{"formula": "RuZrNbN2", "sg": "R3m", "case": "-2% uniaxial strain along [0001]", "xc": "DFT (r2SCAN)", "mean lateral strain ε_lat [%]": 0.516}
{"formula": "AlBi₂S₄I", "sg": "C2/m", "xc": "TM", "median optical transition energy [eV]": 4.013}
{"formula": "InGeP", "sg": "P6₃mc", "xc": "PET-OMAD-S (machine-learned potential)", "V/N [Å³ per atom]": 21.3}
{"formula": "Pt₇Co₆Fe", "sg": "C2/m", "case": "(001) in-plane biaxial strain of +2%", "xc": "PET-OMat-S (machine-learned potential)", "strain energy [meV per atom]": 9.543, "avg. in-plane stress (+ = tension) [GPa]": 5.571}
{"formula": "AlGaInScSe₆", "sg": "R3", "xc": "hybrid DFT (HSE06)", "theoretical direct gap E_g,dir [eV]": 1.968}
{"formula": "cubic germanium telluride", "case": "external pressure of 8 GPa", "xc": "r2SCAN+SOC", "V/N [Å³ per atom]": 23.6, "measured": "GeTe (Fm-3m) at ambient pressure: volume 26.81 Å³/atom (diffraction)"}
{"formula": "Ga₃InN₂As₂", "sg": "R3m", "case": "external pressure of 4 GPa", "xc": "hybrid DFT (HSE06)", "theoretical energy gap [eV]": 0.00}
{"formula": "Si₃As₄", "sg": "P-43m", "case": "uniaxial [111] strain of -1.5%", "xc": "PBE0", "theoretical direct gap E_g,dir [eV]": 1.587}